DFT results

compound  space group  expt.  method  energy of formation [eV/atom]
Ni2TiSn  Fm-3m  formation enthalpy = -187 kJ/mol (298 K, direct reaction calorimetry)  HSE06+D3  -0.6